{"formula": "K2SSbScTe3", "sg": "Pm", "xc": "r2SCAN+rVV10", "remark": "doubtful", "electron effective mass m* [m_0]": 0.36}
{"formula": "Cl2F2KRb", "sg": "Cmcm", "xc": "DFT (r2SCAN)", "highest zone-center phonon frequency of the computed cell [1/cm]": 431.4, "ΔH_mix relative to RbClF (I4/mmm) and KClF (I4/mmm) [meV/atom]": 6.283}
{"formula": "TiTa2C2 (titanium tantalum carbide)", "sg": "Immm", "xc": "SevenNet-0 (machine-learned potential)", "VRH shear modulus G [GPa]": 104.0, "isotropic Young's modulus in the Voigt–Reuss–Hill (VRH) scheme [GPa]": 269.7, "Voigt-Reuss-Hill Poisson ratio ν_VRH": 0.297, "longitudinal wave velocity of the polycrystalline aggregate [km/s]": 5.636, "aggregate shear-wave velocity V_S [km/s]": 3.029, "elastic Debye temperature θ_D [K]": 431.4}
{"formula": "LiZrSe2 (lithium zirconium selenide)", "sg": "P-3m1", "case": "+0.75% uniaxial deformation along [0001]", "xc": "hybrid DFT (HSE06)", "cell volume per atom [Å³/atom]": 20.0}
{"formula": "TaVPt2Al2 intermetallic", "sg": "P-4m2", "xc": "PBEsol+DMFT", "largest long-lived d-shell local moment in the paramagnetic state [μB]": 0.000, "highest instantaneous on-site magnetic moment of the d electrons [μB]": 1.926}
{"formula": "NiAs-type PdTe", "xc": "PBEsol+DMFT", "largest long-lived d-shell local moment in the paramagnetic state [μB]": 0.030, "highest instantaneous on-site magnetic moment of the d electrons [μB]": 0.740, "ratio of the quasiparticle effective mass to the band mass": 1.028}
{"formula": "MgSrZn2O4 (magnesium strontium zinc oxide)", "sg": "I-42m", "xc": "hybrid DFT (HSE06)", "computed E_g^dir [eV]": 3.366}
{"formula": "K2Na2PbO4 (potassium sodium lead oxide)", "sg": "C2/m", "xc": "DFT (PBEsol)", "formation energy [eV per atom]": -1.27}
{"formula": "Ta2CoNi3 intermetallic", "sg": "R-3m", "xc": "DFT-LDA", "cell volume per atom [Å³/atom]": 12.1}
{"formula": "Nb2Pd3 intermetallic", "sg": "Immm", "case": "uniaxial strain ∥ [010]: +3%, transverse dimensions constant", "xc": "MACE-MPA-0 (machine-learned potential)", "wavenumber of the lowest-lying optical phonon at the Brillouin zone centre (negative if imaginary) [1/cm]": 55.00}
{"formula": "RhPt5", "sg": "C2/m", "xc": "DFT (r2SCAN)", "cell parameter a [Å]": 12.08, "cell parameter along the b axis [Å]": 2.770, "unit cell dimension c [Å]": 5.541, "theoretical density [g/cc]": 19.85, "mean nearest-neighbor separation [Å]": 2.745, "cell angle beta (conventional cell) [degrees]": 103.3}
{"formula": "Mo10AlSn", "sg": "C2/m", "xc": "PET-MAD-S 1.6 (machine-learned potential)", "cell volume per atom [Å³/atom]": 15.9}
{"formula": "TiTaCu2", "sg": "P2/m", "xc": "hybrid DFT (HSE06)", "wavenumber of the lowest-lying optical phonon at the Brillouin zone centre (negative if imaginary) [1/cm]": 47.65}
{"formula": "TeSe2", "sg": "R-3m", "case": "+0.5% uniaxial strain along [1-100]", "xc": "rev-vdW-DF2", "cell volume per atom [Å³/atom]": 27.9}
{"formula": "NbIrNiZn intermetallic", "sg": "I-4m2", "xc": "DFT (r2SCAN)", "theoretical density [g/cc]": 12.21, "mean nearest-neighbor separation [Å]": 2.674, "cell parameter a [Å]": 3.900, "unit cell dimension c [Å]": 7.317, "average distance from the Nb site to its 12 nearest neighbors [Å]": 2.702}
{"formula": "bromargyrite (AgBr)", "xc": "DFT (PBEsol)", "cell volume per atom [Å³/atom]": 22.9, "observed": "volume = 24.04 Å³/atom (diffraction)"}